PBE+D3(BJ) run on Cu₂TeS₂Se₂ [Fmm2, No. 42] finished: mean atomic volume = 23 A^3/atom
HSE06@PBE run on Mo4SSe7 [Cm] finished: calculated electronic band gap = 1.3 eV
DFT (PBE) run on W₂Ag [Fmmm, No. 69], (010) surface, slab thickness = 6.6 Å finished: E_surf = 2.1 J m-2
rVV10 run on α-germanium monosulfide, 2D sheet, N = 4 layers finished: ionisation energy = 5.1 eV [expt.: GeS (orthorhombic (GeS-type, Pnma)): ionisation energy = 5.7 eV (photoemission)]